First-principles data

## CaAl4O7 (space group C2/c)
B3LYP results
volume per atom: 13 Å³ per atom
measured: volume 12.42 Å³/atom (295 K, diffraction)

## CdSiP2 chalcopyrite
r²SCAN+D3 results
E_f: -0.3 eV atom⁻¹
measured: formation enthalpy -108.8 kJ/mol, or -0.2819 eV/atom

## ferrite (Fe)
revTPSS results
local spin moment on Fe: 2.18 μB
measured: ordered moment 2.2 μB (for Fe, neutron scattering)

## TlCl (space group Pm-3m)
HSEsol results
orientation-averaged shear modulus G: 11.5 GPa
Young's modulus (isotropic average): 30.5 GPa
ν_iso: 0.327
C11: 48.0 GPa
C12: 20.1 GPa
C13: 20.1 GPa
measured: shear modulus 9.43 GPa (CsCl type, 298 K, Hill average from single-crystal constants, ultrasonic pulse), Young's modulus 25 GPa, Poisson's ratio 0.33, C11 40.1 GPa (single crystal), C12 15.3 GPa (single crystal)

## HgCl2 (space group Pnma)
LAK results
a: 12.820 Å
b lattice parameter: 6.003 Å
unit-cell parameter c: 4.383 Å
measured: a = 12.776, b = 5.986, c = 4.333 Å (on the paper's own axes)

## cubic CaF2
r²SCAN0 results
compression modulus: 92 GPa
measured: bulk modulus 82 GPa (fluorite, Brillouin scattering)

## 2H-SnS2 (space group P-3m1)
r²SCAN results
orientation-averaged shear modulus G: 17.1 GPa
Young's modulus (isotropic average): 41.9 GPa
ν_iso: 0.222
C11: 126 GPa
C12: 32.2 GPa
C13: 4.7 GPa

## B2 ScAg
PBEsol results
E_f: -0.3 eV atom⁻¹
measured: formation enthalpy -52.5 kJ/mol

## CsCu2I3 (space group Cmcm)
BEEF-vdW results
E_f: -0.7 eV atom⁻¹

## chalcopyrite CdGeAs2
r²SCAN results
volume per atom: 25 Å³ per atom

## alpha-Bi2Se3
vdW-DF-cx results
orientation-averaged shear modulus G: 23.2 GPa
Young's modulus (isotropic average): 57.7 GPa
ν_iso: 0.245
C11: 85.6 GPa
C12: 24.0 GPa
C13: 24.3 GPa
measured: Bi2Se3 (R-3m): Young's modulus 70 GPa (360 nm film on c-plane sapphire, nanoindentation)

## rock-salt EuTe (space group Fm-3m)
PBE results
magnetic moment per atom: 3.5 μ_B/atom

## 1T-ZrS2
PBEsol results
total (electronic + ionic) dielectric constant: 35
measured: static permittivity 34.5 (CdI2 type, in the basal plane, 298 K, from oscillator fit to reflectance, infrared reflectance)

## eulytite (Bi4Si3O12)
r²SCANh results
compression modulus: 65 GPa

## Ba2NiWO6 (space group Fm-3m)
r²SCAN results
volume per atom: 13 Å³ per atom
measured: volume 13.11 Å³/atom (diffraction)

## KNbO3 (space group Pm-3m)
r²SCAN results
volume per atom: 13 Å³ per atom
measured: KNbO3 (P4mm): volume 12.98 Å³/atom (diffraction)

## karrooite (MgTi2O5)
PBE+D3 results
E_f: -3.0 eV atom⁻¹
measured: formation enthalpy -2509 kJ/mol (298 K, NIST-JANAF thermochemical tables)

## TlAgSe2 (space group P-31m)
HSE06+D3 results
E_f: 0.2 eV atom⁻¹

## chalcopyrite CuGaTe2
r²SCAN+rVV10 results
a: 6.002 Å
unit-cell parameter c: 11.954 Å
measured: a = 6 Å (chalcopyrite, 300 K)

## NaCl-type HfC
PET-OMat (a learned potential that was trained on PBE), at its own relaxed structure and not DFT's results
E_f: -1.0 eV atom⁻¹
measured: formation enthalpy -225.9 kJ/mol (cubic, 298 K)

## spinel CdCr2S4 (space group Fd-3m)
PBE+D3 results
remark: D3 may have made this false
volume per atom: 19 Å³ per atom
measured: volume 19.05 Å³/atom (diffraction)

## Ni2MnGa (space group Fm-3m)
r²SCANh results
E_f: -0.4 eV atom⁻¹
measured: formation enthalpy -119.2 kJ/mol (298 K, direct reaction calorimetry)

## Li2SiO3 (space group Cmc2_1)
vdW-DF-cx results
E_f: -2.6 eV atom⁻¹
measured: formation enthalpy -2.8469 eV/atom (298 K)

## perovskite KCoF3
PBEsol+U results
remark: on the crystal relaxed again in that
ion-clamped dielectric constant: 2.54
measured: electronic permittivity 2.18 (infrared reflectivity fit)